Computed values

Q: What does r²SCAN give for RhIrAl2 (space group P4/mmm)?
A: The total magnetic moment per atom is 0.00 μB per atom.

Task: estimate the r²SCAN+rVV10 result for Li2Mn5As4 (space group I-42m).
Answer: V/N 19.2 A^3/atom

Q: What does r²SCAN+rVV10 give for CsK2Zn3Sb3 (space group P63/mcm)?
A: The total magnetic moment per atom is 0.00 μB per atom.

Task: estimate the r²SCAN result for Cs3Au3As2 (space group R-3m).
Answer: V/N 33.9 A^3/atom

Task: estimate the r²SCAN result for CrPS (space group Pmn21).
Answer: V/N 16.6 A^3/atom

Task: estimate the r²SCAN result for half-Heusler LuPdSb (space group F-43m).
Answer: computed band gap 0.23 eV

Q: What does PBE give for MnFePt2 (space group Pmmm)?
A: The maximum local magnetic moment is 3.56 Bohr magnetons, the saturation magnetic polarisation Js is 0.00 T, the absolute DOS spin polarization at EF is 0.0 % and the energy by which FM order is favored over the best competing order is -193 meV per magnetic atom.

Q: What does r²SCAN+rVV10 give for Si3B18As8Se (space group P321)?
A: The shear modulus is 45 GPa and the modulus of elasticity is 109 GPa.

Task: estimate the HSE06 result for SrPbS2 (space group P4/mmm).
Answer: computed band gap 1.34 eV

Task: estimate the r²SCAN result for RaBa2FeO5 (space group I4/mcm).
Answer: computed band gap 0.39 eV

Task: estimate the HSE06 result for CsK3F4 (space group I-43m).
Answer: V/N 21.5 A^3/atom

Q: What does r²SCAN give for ZrRe4Si2 (space group Cmmm)?
A: The K0 is 242 GPa.

Task: estimate the r²SCAN result for CsSrSb (space group P4/nmm).
Answer: total magnetic moment per atom 0.00 μB per atom

Q: What does r²SCAN+U give for NaMnB2O5 (space group P-1)?
A: The formation energy is -2.38 eV atom⁻¹.

Task: estimate the r²SCAN+rVV10 result for Cs2NiI6 (space group Fm-3m).
Answer: total magnetic moment per atom 0.22 μB per atom

Q: What does r²SCAN+U+rVV10 give for Ba2MnSbO6 (space group I4/mmm)?
A: The total magnetic moment per atom is 0.40 μB per atom.

Q: What does r²SCAN give for K2IrClF5 (space group Cmcm)?
A: The V/N is 18.4 A^3/atom.

Task: estimate the r²SCAN result for Ta3Co3B2P (space group P-62m).
Answer: formation energy -0.62 eV atom⁻¹

Q: What does PBE give for BaYbY2O5 (space group Cmcm)?
A: The maximum local magnetic moment is 0.10 Bohr magnetons, the saturation magnetic polarisation Js is 0.01 T, the absolute DOS spin polarization at EF is 82 % and the energy by which FM order is favored over the best competing order is 3 meV per magnetic atom.

Q: What does PBE give for LiEu2AlO4 (space group P21/m)?
A: The maximum local magnetic moment is 6.72 Bohr magnetons, the saturation magnetic polarisation Js is 1.56 T, the absolute DOS spin polarization at EF is 100 % and the energy by which FM order is favored over the best competing order is 2 meV per magnetic atom.

Q: What does r²SCAN give for Li2CuS2 (space group P-4m2)?
A: The formation energy is -0.93 eV atom⁻¹.

Task: estimate the PBE result for SmSI (space group Pmmn) (remark: 4f moments left out).
Answer: total magnetic moment per atom 0.00 μB per atom

Task: estimate the r²SCAN result for Sc2PdPt2 (space group Ama2).
Answer: V/N 17.1 A^3/atom

Task: estimate the r²SCAN result for Er2Si2O7 (space group C2/m).
Answer: V/N 12.7 A^3/atom
In experiments on Er2Si2O7 (P21/c), the volume is 12.69 Å³/atom (diffraction).

Q: What does r²SCAN+rVV10 give for Ca4Se3Cl2 (space group C2/m)?
A: The density is 3.13 g/cm3, the formation energy with respect to competing phases is 52 meV/atom and the cohesive energy per atom is 4.62 eV atom⁻¹.

Task: estimate the r²SCAN result for NaYS2 (space group R-3m).
Answer: V/N 22.7 A^3/atom
Measurements on it find a volume of 22.49 Å³/atom (302 K, diffraction).

Task: estimate the HSE06 result for Mg2Be2ZrN4 (space group R-3m).
Answer: computed band gap 2.27 eV

Task: estimate the r²SCAN+rVV10 result for Ce4C2Cl5 (space group Immm).
Answer: computed band gap 0.00 eV

Task: estimate the r²SCAN+U result for LiNiAsO4 (space group Cmcm) (element: Li).
Answer: average lithium binding energy Eb 4.92 eV atom⁻¹, average voltage for complete lithium deintercalation 4.92 V, Li-induced volumetric strain with respect to the empty framework 12.5 %, energy of the fully Li-extracted structure relative to competing phases 111 meV/atom and average deinsertion voltage Vav (100% of Li removed) 4.92 V

Q: What does PBE give for NaLaAu2Si2 (space group P-3m1)?
A: The total magnetic moment per atom is 0.00 μB per atom.

Task: estimate the r²SCAN+rVV10 result for Li2C6Te (space group P-3m1).
Answer: formation energy -0.31 eV atom⁻¹

Q: What does PBE give for CaPt2B2 (space group Fddd)?
A: The density is 9.57 g/cm3, the formation energy with respect to competing phases is 135 meV/atom, the cohesive energy per atom is 5.63 eV atom⁻¹ and the density of states at the Fermi energy is 0.42 per eV per atom.